{"formula": "SrCaZrPbO₆", "sg": "#146", "case": "uniaxial strain ε = -0.8% along [1-100]", "xc": "GW (G0W0@PBEsol)", "calculated bandgap energy [eV]": 3.69}
{"formula": "Zr₃AlC", "sg": "#221", "case": "in the Ti₃AlC lattice", "xc": "HSEsol", "DOS near EF (about ±0.2 eV) [states/eV per atom]": 0.237}
{"formula": "Ba₄SeTe₃", "sg": "#47", "case": "under biaxial strain of -0.8% in the (001) plane", "xc": "PBEsol", "low-frequency dielectric constant": 13.7}
{"formula": "1T-HfS₂", "sg": "#164", "case": "at 2 gigapascals", "xc": "r2SCAN+D3(BJ)", "remark": "without LO-TO splitting", "maximum zone-center phonon frequency (no LO-TO splitting) [cm^-1]": 351, "expt.": "HfS2 (1T, P-3m1) at ambient pressure: highest zone-centre phonon = 337.4 cm⁻¹ (single crystal, 300 K, Raman scattering)"}
{"formula": "Cd2SSe", "sg": "Cm", "xc": "PBEsol", "formation energy per atom [eV atom⁻¹]": -0.60}
{"formula": "Al₄PAs₂Sb", "sg": "#115", "xc": "r2SCAN", "cell volume per atom [Å3/atom]": 23.8}
{"formula": "FeTe", "sg": "P63/mmc", "xc": "PBEsol+SOC", "net magnetization [Bohr magnetons per atom]": 1.16}
{"formula": "BiSAt", "sg": "#11", "case": "uniaxial strain ε = +3% along [100]", "xc": "PBE0", "calculated lowest direct band-gap energy E_dir [eV]": 2.758}